Computed values

When cubic MgGeFe$_{4}$O$_{8}$ (space group F$\bar{4}$3m) (no spin) is calculated with r2SCAN meta-GGA, the theoretical band gap is 0.00 eV.
We ran r2SCAN meta-GGA on Sc2In3AlN6 (space group Pm) (+2% uniaxial strain along [100]) and found that its theoretical band gap is 2.09 eV.
We ran DFT-LDA on cubic Ag$_{2}$O (space group Pn$\bar{3}$m) (remark: doubtful: the gap is so narrow that the bands may be crossed or inverted) and found that its theoretical smallest direct gap is 0.065 eV. In experiments on Ag2O (Pn-3m), the band gap is 1.46 eV.
When trigonal In$_{2}$GaNAs$_{2}$ (space group P3m1) is calculated with HSEsol, the theoretical band gap is 0.00 eV.
We ran DFT (PBE) on layered LiTiO$_{2}$ and found that its density of states within about 0.2 eV of the Fermi level is 0.437 states/eV per atom and its mean Fermi velocity is 3.530 10⁵ m/s.
We ran PBE0 on cubic BP and found that its theoretical smallest direct gap is 5.029 eV. When BP (F-43m) is measured, the smallest direct gap is 4.25 eV (film, photo- and electroreflectance).
We ran HSE06@PBE on orthorhombic WO$_{2}$F$_{2}$ (space group Pmc2$_{1}$) (-1% biaxial strain in the (100) plane) and found that its theoretical band gap is 3.51 eV.
We ran DFT (PBEsol) on tetragonal Fe$_{4}$PtNi$_{3}$ (space group P4/mmm) (+2.25% shear strain between [001] and [110]) and found that its mean distance to the nearest neighbour is 2.477 Å, its shortest distance from Ni to its first shell of neighbours is 2.461 Å and its longest distance from Ni to its first shell of neighbours is 2.609 Å.
We ran r2SCAN meta-GGA on wurtzite SiGe (space group P63mc) (started as wurtzite) (remark: doubtful: it includes the strain energy of another functional's geometry) and found that its energy relative to the P63mc structure is -1.50 meV/atom.
We ran PBE+D3(BJ) on trigonal SnPI (space group P3m1) and found that its lowest optical phonon at the zone centre (negative if imaginary) is 37.07 cm⁻¹.
When MoSnS4 (space group P-3m1) is calculated with rev-vdW-DF2 (remark: without LO-TO splitting), the top optical phonon is 375 cm-1.
When Fe2Co2N (space group P4/mmm) (+1.6% biaxial strain in the (001) plane, other dimensions held) is calculated with DFT-LDA, the density of states within about 0.2 eV of the Fermi level is 1.050 states/eV per atom, the spin polarisation near the Fermi level is -30.60 % and the largest spin moment on one atom is 2.281 μB.
When MnFe2 (space group C2/m) (+1.2% uniaxial strain along [001]) is calculated with DFT-LDA, the net moment is 0.00 μB/atom.
When Sr2NbInO6 (space group Fm-3m) (at 4.5 GPa) is calculated with DFT (PBE), the volume is 13.6 Å³/atom. In experiments on Sr2NbInO6 (P21/c) at ambient pressure, the volume is 13.36 Å³/atom (diffraction).
When orthorhombic SrPbZr$_{2}$O$_{6}$ (space group Pmm2) is calculated with DFT (PBEsol), the energy of formation is -3.12 eV/atom.
We ran mBJ on orthorhombic GeSi$_{2}$O$_{6}$ (space group C222) (remark: doubtful) and found that its hole mass (harmonic mean over directions) is 4.275 m_e.
We ran DFT (PBE) on monoclinic SnGeSi$_{2}$O$_{8}$ (space group P2/m) (+2% uniaxial strain along [010]) (remark: without LO-TO splitting) and found that its top optical phonon is 863 cm-1.
When orthorhombic Ti$_{2}$WAl$_{5}$ (space group Pmm2) is calculated with DFT (PBE) (remark: doubtful: it includes the strain energy of another functional's geometry), the energy of formation is -0.26 eV/atom.
We ran SevenNet-0 (machine-learned potential) on WC-type WN (+0.8% uniaxial strain along [1-100]) (remark: without LO-TO splitting) and found that its top optical phonon is 309 cm-1.
We ran r2SCAN meta-GGA on monoclinic Ta$_{5}$NbN$_{6}$ (space group Cm) (+3% uniaxial strain along [100], other dimensions held) (remark: doubtful) and found that its density of states within about 0.4 eV of the Fermi level is 0.108 states/eV per atom.
When cubic Ac$_{2}$ZnSn (space group Fm$\bar{3}$m) is calculated with r2SCAN meta-GGA, the lattice constant a is 8.034 Å, the density is 8.175 g/cm³, the mean distance to the nearest neighbour is 3.479 Å, the shortest distance from Sn to its first shell of neighbours is 3.479 Å and the longest distance from Sn to its first shell of neighbours is 3.479 Å.
We ran rVV10 on hexagonal TlGaSSe (space group P$\bar{6}$m2) (+1% uniaxial strain along [11-20]) and found that its lattice constant c is 16.23 Å, its density is 5.863 g/cm³, its mean distance to the nearest neighbour is 2.588 Å, its shortest distance from Ga to its first shell of neighbours is 2.454 Å, its longest distance from Ga to its first shell of neighbours is 2.497 Å and its mean transverse strain is -0.299 %.
We ran DFT (PBEsol) on tetragonal Ba$_{2}$TaRuO$_{6}$ (space group P4/mmm) and found that its volume is 13.1 Å³/atom.
We ran DFT (PBE) on cubic BaCaZrTiO$_{6}$ (space group F$\bar{4}$3m) and found that its volume is 13.4 Å³/atom.
When orthorhombic Hf$_{2}$TiNbN$_{4}$ (space group Pmmm) is calculated with DFT (PBEsol), the density of states within about 0.2 eV of the Fermi level is 0.383 states/eV per atom.
We ran DFT (PBE) on antiperovskite Co$_{3}$InN and found that its density of states within about 0.2 eV of the Fermi level is 0.581 states/eV per atom, its spin polarisation near the Fermi level is -39.67 % and its largest spin moment on one atom is 0.965 μB.
When cubic WO$_{3}$ (on the lattice of ReO3) is calculated with DFT (PBEsol), the bulk modulus is 285 GPa. Measurements on unstrained WO3 (P21/c) find a bulk modulus of 27 GPa.
We ran WC on MoReS4 (space group P-6m2) (at 4 GPa) and found that its density of states within about 0.2 eV of the Fermi level is 0.470 states/eV per atom.
We ran SevenNet-0 (machine-learned potential) on rhombohedral Ge$_{2}$Si$_{3}$C$_{3}$Sn$_{2}$ (space group R3m) and found that its bulk modulus is 90 GPa.
When monoclinic BiSb (space group P2/m) (+1.5% shear strain between [001] and [010]) is calculated with MACE-MPA-0 (machine-learned potential), the energy relative to the unstrained cell is 0.170 meV/atom and the shear stress is 0.104 GPa.
We ran SevenNet-0 (machine-learned potential) on trigonal In$_{2}$Ag$_{4}$Cl$_{5}$Br (space group P3m1) (+1% biaxial strain in the (10-10) plane) and found that its volume is 32.3 Å³/atom.
We ran r²SCAN+rVV10 on h-BN (space group P63/mmc) (+1% uniaxial strain along [0001]) (remark: doubtful) and found that its hole mass (harmonic mean over directions) is 1.026 m_e.